We ran PBEsol on substitutional Ga on the Zn site in ZnCN₂ (I4̄2d) (1 in 12) and found that its net magnetic moment of the simulation cell (spin only) is 1 Bohr magnetons and its highest spin moment of any atom is 0.178 Bohr magnetons.

We ran HSE06 on the (001) TiVO₄ surface (C2/m) (6.2 Å film) and found that its mean NN distance is 1.751 Å, its film thickness measured between the outermost atomic centers is 6.471 Å and its shortest interatomic distance d_min is 1.550 Å.

When substitutional Sr on the Rb site (site 1 of 2) in RbCl (R3m) (1 in 14) is calculated with BEEF-vdW (remark: doubtful: it includes the strain energy of another functional's geometry), the energy of substitution is 0.76 eV.

When substitutional N on the S site (4-fold site) in BaCo₂S₃ (Cmcm) (1 in 12) is calculated with HSE06 (remark: doubtful: the run may have ended in a false, metastable or unconverged electronic or spin state), the DOS within ~0.4 eV of E_F is 0.030 states/eV per atom and the near-E_F spin polarization is -36.05 %.

As measured, Mg0.25Zn0.75O (alloy, wurtzite, P63mc) has a band gap of 3.8 eV (film, 300 K, optical absorption). When MgZn₃O₄ (P2₁/m) is calculated with HSE06, the theoretical electronic band gap is 3.37 eV.

We ran HSE06 on neutral Mg on the Ir site (6-fold site) in MgIr₂ (P6₃/mmc) (36-atom cell, Ir-rich) (remark: doubtful: it includes the strain energy of another functional's geometry) and found that its formation energy is 1.13 eV.

We ran HSE06 on NbFe4B2 (Cmmm) (remark: doubtful: it includes the strain energy of another functional's geometry) and found that its formation energy per atom is 0.58 eV per atom.

When substitutional Mo on the Nb site (site 2 of 2) in HfNb₂V₃N₆ (P3m1) (1 in 8) is calculated with r2SCAN+rVV10, the DOS within ~0.4 eV of E_F is 0.341 states/eV per atom.

We ran r2SCAN+SOC on the (0001) surface of Pd3AuBi6Sb2 (R-3) (11.9 Å film) and found that its DOS within ~0.2 eV of E_F is 0.470 states/eV per atom.

We ran r2SCAN on the (110) Ti₄Ru₅Ge surface (P4/mmm) (8.6 Å film) and found that its work function Φ is 4.58 eV.

When substitutional P on the N site in BaLaNO (Pmc2₁) (6.25% P) is calculated with HSE06, the a is 4.253 Å, the b-axis length is 7.370 Å, the lattice parameter c is 6.147 Å, the average distance from the dopant site to its 4 nearest neighbors is 2.874 Å and the volume change per atom is 1.529 %.

We ran r2SCAN on neutral In on the Mg site (site 3 of 5) in Mg₁₂In₃Ga (P4/mmm) (32-atom cell, from the pure elements) and found that its formation energy is -0.04 eV.